{"compound": "Pb2Mg2SeTe3", "space_group": "Fmm2, orthorhombic", "method": "PBE0@PBE", "calculated band gap [eV]": 1.88}
{"compound": "ZnCuO2", "space_group": "P3m1, trigonal", "method": "SevenNet-l3i5 (machine-learned potential)", "isotropic shear modulus μ (Hill approximation) [GPa]": 10.69, "aggregate Young's modulus Y (VRH) [GPa]": 31.17, "single-crystal elastic constant C11 [GPa]": 159.9, "single-crystal elastic constant C12 [GPa]": 127.9, "single-crystal elastic constant C13 [GPa]": 101.3, "single-crystal elastic constant C33 [GPa]": 146.5}
{"compound": "CuGaRbAs2", "space_group": "P-4m2, tetragonal", "system": "pressure: 4 GPa", "method": "LDA", "(V − V_0)/V_0 [%]": -7.972}
{"compound": "TiPbO3", "space_group": "R3m, rhombohedral", "system": "[0001] axis strained uniaxially by -2%", "method": "PBEsol0", "calculated band gap [eV]": 3.89}
{"compound": "TaZnNdSrO6", "space_group": "F-43m, cubic", "method": "LAK", "remark": "not the ground state", "calculated band gap [eV]": 0.00}
{"compound": "Hf2GeSiO8", "space_group": "I-4, tetragonal", "method": "HSE06@PBE", "calculated band gap [eV]": 6.53}
{"compound": "Pd", "measured": "volume 14.75 Å³/atom (diffraction)", "method": "LDA", "volume per atom [A^3/atom]": 14.1}
{"compound": "chalcopyrite CdSiAs2", "method": "SevenNet-l3i5+D3(BJ) (machine-learned potential)", "volume per atom [A^3/atom]": 23.8}
{"compound": "FeAl3La4O12", "space_group": "Im-3m, cubic", "system": "+1.2% isotropic strain within the (001) plane", "method": "PBE", "remark": "doubtful", "net magnetization [μB/atom]": 0.05}
{"compound": "Cs4Au6S5", "space_group": "P31m", "system": "at 2 GPa", "method": "HSE06@PBE", "calculated band gap [eV]": 3.05}
{"compound": "HgTi3", "space_group": "Pm-3m, cubic", "measured": "a = 4.165 Å (Cu3Au type, high-temperature form)", "method": "PBEsol", "calculated density [g/cm³]": 8.429, "average nearest-neighbor distance [Å]": 2.883, "lattice parameter a [Å]": 4.078, "mean Hg-site bond distance (CN = 12) [Å]": 2.883}
{"compound": "FeNi3", "space_group": "R-3m, rhombohedral", "method": "PET-OMat-S (machine-learned potential)", "formation energy per atom [eV/atom]": -0.01}
{"compound": "Mg4TeSe3", "space_group": "R3m, rhombohedral", "system": "-2% isotropic strain within the (0001) plane", "method": "PBE", "directionally averaged hole effective mass (harmonic mean) [mₑ]": 0.478, "strain energy per atom [meV atom⁻¹]": 5.630, "average of the two in-plane principal stresses (tension taken as positive) [GPa]": -1.604}
{"compound": "Cr4TlNaO8", "space_group": "Pmmn, orthorhombic", "method": "r2SCAN", "net magnetization [μB/atom]": 0.00}
{"compound": "Pb4Bi2Mn2O13", "space_group": "Imm2, orthorhombic", "method": "PBE+U", "maximum local spin moment [μ_B]": 3.230}
{"compound": "AlCoTi4N2", "space_group": "P-6m2, hexagonal", "system": "[0001] axis strained uniaxially by +3%", "method": "PBEsol", "DOS within ~0.2 eV of E_F [states/eV per atom]": 0.750, "strain energy per atom [meV atom⁻¹]": 9.233, "σ_uniaxial (tensile > 0) [GPa]": 8.158}
{"compound": "Al2In4As3Sb3", "space_group": "Cm, monoclinic", "method": "PET-OMat-S (machine-learned potential)", "volume per atom [A^3/atom]": 30.7}
{"compound": "PtNi3Si4", "space_group": "Cmc21", "system": "+1.6% uniaxial strain along [010], other dimensions held", "method": "PET-OMAD-S (machine-learned potential)", "strain energy per atom [meV atom⁻¹]": 2.409, "σ_uniaxial (tensile > 0) [GPa]": 3.742}
{"compound": "NiCu7", "space_group": "Fm-3m, cubic", "method": "GFN1-xTB (tight binding)", "remark": "without LO-TO splitting", "top zone-centre optical mode [cm^-1]": 160}
{"compound": "CuNi2O3", "space_group": "C2/m", "system": "-2.4% uniaxial strain along [001], other dimensions held", "method": "PBEsol", "average nearest-neighbor distance [Å]": 1.988, "shortest Ni–neighbor distance in the first coordination shell [Å]": 1.977, "distance from nickel to the furthest atom in its first coordination sphere [Å]": 2.079}
{"compound": "Hf2SSe3", "space_group": "P3m1, trigonal", "method": "rev-vdW-DF2", "directionally averaged hole effective mass (harmonic mean) [mₑ]": 0.257, "isotropic shear modulus μ (Hill approximation) [GPa]": 26.67, "aggregate Young's modulus Y (VRH) [GPa]": 65.05, "single-crystal elastic constant C11 [GPa]": 133.7, "single-crystal elastic constant C12 [GPa]": 26.89}
{"compound": "PbSnO2", "space_group": "Cmc21, orthorhombic", "system": "+4.5% biaxial strain in (001), no Poisson relaxation", "method": "rev-vdW-DF2", "average nearest-neighbor distance [Å]": 2.163, "shortest Pb–neighbor distance in the first coordination shell [Å]": 2.276, "distance from lead to the furthest atom in its first coordination sphere [Å]": 2.609}
{"compound": "SrPbZr2O6", "space_group": "P4/mmm", "method": "PBE", "calculated band gap [eV]": 3.04}
{"compound": "A15 AuNb3", "measured": "a = 5.215 Å (diffraction)", "method": "PBEsol", "calculated density [g/cm³]": 11.44, "average nearest-neighbor distance [Å]": 2.661, "lattice parameter a [Å]": 5.169, "mean Au-site bond distance (CN = 12) [Å]": 2.890}